DFT results

orthorhombic Al4Bi2O9 (space group Pbam) was studied in HSEsol, where its computed maximum gap around the Fermi energy equals 3.941 eV and its computed energy separation between the highest filled and lowest empty states equals 3.941 eV. Within DFT (PBE), rhombohedral FeBiO3 (remark: doubtful) is found to have a computed maximum gap around the Fermi energy of 1.147 eV and a computed energy separation between the highest filled and lowest empty states of 1.147 eV. A neutral As-on-Ga antisite in CuAu-ordered GaAlAs2 (space group P-4m2) (64-atom cell) was studied in HSE06@PBE, where its computed maximum gap around the Fermi energy equals 0.820 eV and its computed energy separation between the highest filled and lowest empty states equals 0.820 eV. The O_F defect in cubic perovskite CdCsF3 (O doping level: 8.33%) was studied in DFT (PBE), where its computed maximum gap around the Fermi energy equals 2.956 eV and its computed energy separation between the highest filled and lowest empty states equals 0.000 eV. Al substituting for Zn (site 1 of 3) in MgZn3O4 (space group P3m1) (1 in 12) was studied in DFT (PBE), where its computed maximum gap around the Fermi energy equals 1.164 eV and its computed energy separation between the highest filled and lowest empty states equals 0.000 eV. As measured, MgZn3O4 (alloy, P63mc) has a band gap of 3.83 eV (film, optical absorption). The O_i[0] defect in tetragonal GeSi5N8 (space group I-4) (28 atoms/cell) was studied in PW91, where its computed maximum gap around the Fermi energy equals 3.126 eV and its computed energy separation between the highest filled and lowest empty states equals 3.126 eV. Within DFT (PBEsol), the W_Mo defect in triclinic MoRb2O4 (space group P-1) (substituted fraction x = 1/4) is found to have a computed maximum gap around the Fermi energy of 4.446 eV and a computed energy separation between the highest filled and lowest empty states of 4.446 eV. monoclinic Al3InZn2O8 (space group Cm) was studied in DFT-LDA, where its computed maximum gap around the Fermi energy equals 2.008 eV and its computed energy separation between the highest filled and lowest empty states equals 2.008 eV. The Pt_Hf defect in a sheet of HfSe2 (substituted fraction x = 1/12) was studied in HSE06 hybrid DFT, where its computed maximum gap around the Fermi energy equals 1.159 eV and its computed energy separation between the highest filled and lowest empty states equals 1.159 eV. rhombohedral Cd9TeSe8 (space group R3m) (distant pair) was studied in HSE06 hybrid DFT, where its computed maximum gap around the Fermi energy equals 1.571 eV and its computed energy separation between the highest filled and lowest empty states equals 1.571 eV. Zn3SSeTe (space group P3m1) was studied in HSEsol, where its computed maximum gap around the Fermi energy equals 1.234 eV and its computed energy separation between the highest filled and lowest empty states equals 1.234 eV. Within r2SCAN meta-GGA, Hf2SnSiO8 (space group I-4m2) is found to have a computed maximum gap around the Fermi energy of 4.179 eV and a computed energy separation between the highest filled and lowest empty states of 4.179 eV. cubic SnK4Te4 (space group P-43m) was studied in DFT (PBEsol), where its computed maximum gap around the Fermi energy equals 0.824 eV and its computed energy separation between the highest filled and lowest empty states equals 0.824 eV. trigonal AlIn5N6 (space group P3m1) was studied in HSE06 hybrid DFT, where its computed maximum gap around the Fermi energy equals 1.081 eV and its computed energy separation between the highest filled and lowest empty states equals 1.081 eV. Within DFT (PBE), the Cd_In defect in rhombohedral In2Sc3N5 (space group R-3m) (substituted fraction x = 1/6) is found to have a computed maximum gap around the Fermi energy of 1.292 eV and a computed energy separation between the highest filled and lowest empty states of 0.000 eV. Within DFT (PBE), the Pb_Ga defect in rhombohedral Al3GaO6 (space group R-3) (substituted fraction x = 1/4) is found to have a computed maximum gap around the Fermi energy of 2.061 eV and a computed energy separation between the highest filled and lowest empty states of 0.023 eV. Experiment gives Al3GaO6 (alloy, R-3c) a band gap of 7.88 eV (film, XPS energy-loss onset). α-LiAlO2 (space group R-3m) was studied in HSE06@PBE, where its computed maximum gap around the Fermi energy equals 8.337 eV and its computed energy separation between the highest filled and lowest empty states equals 8.337 eV. Sb substituting for Si in LuScSi2O7 (space group C2) (1 in 8) was studied in DFT (PBEsol), where its computed maximum gap around the Fermi energy equals 2.012 eV and its computed energy separation between the highest filled and lowest empty states equals 0.271 eV. Within HSE06@PBE, the Bi_In[0] defect (next to 1 Bi and 3 P) in monoclinic In2Al2P3Bi (space group Pm) (32 atoms/cell) is found to have a computed maximum gap around the Fermi energy of 0.648 eV and a computed energy separation between the highest filled and lowest empty states of 0.648 eV. cubic MnBaO3 (space group Pm-3m) was studied in r2SCAN0, where its computed maximum gap around the Fermi energy equals 2.543 eV, its computed energy separation between the highest filled and lowest empty states equals 2.543 eV and its maximum local spin moment equals 2.638 Bohr magnetons. In experiments on MnBaO3 (P63/mmc), the ordered moment is 1.31 μB (for Mn, 1.7 K, neutron powder diffraction). Within HSE06 hybrid DFT, N substituting for O (site 3 of 3) in Ta2O5 (space group Cmmm) (1 in 20) is found to have a computed maximum gap around the Fermi energy of 2.754 eV, a computed energy separation between the highest filled and lowest empty states of 2.754 eV, a net spin magnetization integrated over the cell of 1 Bohr magnetons and a maximum local spin moment of 0.605 Bohr magnetons. Experimentally, undoped Ta2O5 (phase not stated) has a band gap of 4.2 eV (300 K). SnGeSe4 (space group I-4) was studied in DFT (PBEsol), where its computed maximum gap around the Fermi energy equals 1.397 eV and its computed energy separation between the highest filled and lowest empty states equals 1.397 eV. Within HSE06 hybrid DFT, the Sb_I[0] defect in trigonal Ba2SbI (space group P3m1) (36 atoms/cell) is found to have a computed maximum gap around the Fermi energy of 1.486 eV, a computed energy separation between the highest filled and lowest empty states of 0.544 eV, a net spin magnetization integrated over the cell of 2 Bohr magnetons and a maximum local spin moment of 0.567 Bohr magnetons. Within DFT (PBE), the Nb_Na[0] defect in rhombohedral Nb2LiNaO6 (space group R3) (40 atoms/cell) is found to have a computed maximum gap around the Fermi energy of 2.385 eV and a computed energy separation between the highest filled and lowest empty states of 0.000 eV.